Sb2SeTe2, sheet; HSE06@PBE (remark: doubtful); theoretical direct band gap: 1.325 eV
LiPbAlBi₂ (space group Pmmm); PET-OMAD-S (machine-learned potential) (remark: doubtful: it relaxed to a cell whose proportions differ from the given one's by over 8%; without LO-TO splitting); highest Γ-point phonon frequency: 312 cm-1
Mn₃Co₆Ga₂Si (space group I4/mmm), biaxially strained by -1% in the (001) plane; PBEsol; net spin moment: 1.09 Bohr magnetons per atom
CsAgPb₂Br₆ (space group P4/mmm); PBEsol; ΔHf: -0.85 eV per atom
rutile (titanium dioxide), [110]–[001] shear strain: +3.6%; vdW-DF (remark: without LO-TO splitting); highest Γ-point phonon frequency: 763 cm-1 [measured: unstrained TiO2 (rutile, P42/mnm): highest zone-centre phonon 826 cm⁻¹ (single crystal, B2g mode)]
RuIrCuAl (space group P4mm); PBEsol; mean atomic volume: 13.0 Å3/atom
In₈As₅Sb₃ (space group Pm); PET-MAD-S 1.6 (machine-learned potential); Hill-averaged shear modulus GH: 22.25 GPa; E_VRH: 58.11 GPa; Voigt-Reuss-Hill Poisson ratio ν_VRH: 0.306; Vickers hardness HV from an empirical formula: 3.359 GPa; longitudinal sound velocity vl (polycrystalline): 3.773 km s⁻¹; aggregate shear-wave velocity VS: 1.994 km s⁻¹
Mg₂SSe (space group P3m1); HSE06@PBE; theoretical direct band gap: 3.756 eV
LiBiZrTiO₆ (space group Cm); MACE-MPA-0 (machine-learned potential); ΔHf: -2.60 eV per atom
CdTiO₂S (space group P4/mmm); optB86b-vdW; electronic DOS in a window of about ±0.2 eV centered on the Fermi energy: 0.140 states/eV per atom
Al₂Ir (space group P4/mmm); SCAN; electronic DOS in a window of about ±0.2 eV centered on the Fermi energy: 0.301 states/eV per atom
Si₂GeN₄ (space group P2₁/m), +2% strain along [010], no Poisson relaxation; PBEsol (remark: without LO-TO splitting); highest Γ-point phonon frequency: 989 cm-1
Fe₄Co₃Ni (space group Im3̄m); PBEsol; ΔHf: 0.01 eV per atom
InScN₂ (space group P3m1); rev-vdW-DF2; electron effective mass: 0.20 m₀
TiCrN (space group P3m1); RPBE; mean atomic volume: 11.2 Å3/atom
GeSi₅ (space group P2/m), at a pressure of 3 GPa; GFN1-xTB (tight binding); theoretical energy gap: 0.33 eV
scandium tantalate (space group P4̄m2); PBE; mean atomic volume: 10.8 Å3/atom
cubic gallium nitride, uniaxially strained by +0.75% along [001]; PBE; hole effective mass (harmonic mean over directions): 0.349 m₀; elastic strain energy: 0.329 meV atom⁻¹; stress along the uniaxial loading direction (positive for tension): 1.256 GPa [measured: unstrained GaN (wurtzite, P63mc): hole mass 0.8 m_e]
orthorhombic-I HfO2 (space group Pbca); PBEsol; total-energy difference E − E_Pca21: -12.47 meV atom⁻¹
Ge₃Si₈C (space group Cm), uniaxially strained by -4.5% along [100]; GFN1-xTB (tight binding); elastic strain energy: 7.271 meV atom⁻¹; stress along the uniaxial loading direction (positive for tension): -2.311 GPa
Li3As (space group P63/mmc), on the lattice of Li3Sb; PET-OMAD-S (machine-learned potential); Hill-averaged shear modulus GH: 14.17 GPa; E_VRH: 32.23 GPa; second-order elastic constant C11: 37.42 GPa; second-order elastic constant C12: 9.54 GPa; second-order elastic constant C13: -0.52 GPa; second-order elastic constant C33: 41.66 GPa
EuScMn₄P₄ (space group P2/m), uniaxially strained by +0.8% along [010]; PBEsol; first-shell P bond distance (max.): 2.298 Å; average lateral strain: -0.276 %
zirconium digermanide (space group Cmcm), uniaxially strained by +3.6% along [100]; PBEsol; mean atomic volume: 18.0 Å3/atom [measured: unstrained ZrGe2 (Cmcm): volume 17.78 Å³/atom (diffraction)]
Zr2CN (space group Fmmm); LDA; electronic DOS in a window of about ±0.4 eV centered on the Fermi energy: 0.230 states/eV per atom
W4Mo3 (space group C2/m); r2SCAN; electronic DOS in a window of about ±0.2 eV centered on the Fermi energy: 0.479 states/eV per atom
NaLiB2Br8 (space group Amm2); PBE; theoretical energy gap: 4.65 eV
ZnSiN2 (space group R3m); PET-MAD-S 1.6+D3(BJ) (machine-learned potential); Hill-averaged shear modulus GH: 99.82 GPa; E_VRH: 255.2 GPa; second-order elastic constant C11: 355.1 GPa; second-order elastic constant C12: 116.0 GPa; second-order elastic constant C13: 99.84 GPa; second-order elastic constant C33: 387.2 GPa
ZrNbN₂ (space group P4/mmm), biaxially strained by -0.5% in the (001) plane; PBEsol; electronic DOS in a window of about ±0.2 eV centered on the Fermi energy: 0.426 states/eV per atom; elastic strain energy: 1.233 meV atom⁻¹; average of the two in-plane principal stresses (tension taken as positive): -3.604 GPa
HfZrTi₂O₈ (space group Pm), biaxially strained by +1.6% in the (001) plane; PBE; unit cell dimension a: 6.365 Å; unit-cell edge length b: 3.987 Å; cell parameter along the c axis: 9.107 Å; density ρ: 3.545 g cm⁻³; nearest-neighbor distance averaged over all atoms: 1.903 Å; shortest Hf–X distance (X in the first shell): 1.966 Å
Ti₄CoAlN₂ (space group P6̄m2), uniaxially strained by +3% along [0001]; r2SCAN; average lateral strain: -0.626 %
Cd₃Zn₃C₂Te₂ (space group Cmm2), biaxially strained by +3.6% in the (001) plane; PBE; mean atomic volume: 21.6 Å3/atom
SnSi3C2Ge2 (space group Pmm2), +2.4% biaxial strain in the (100) plane; PBE+D3; electronic DOS in a window of about ±0.2 eV centered on the Fermi energy: 0.230 states/eV per atom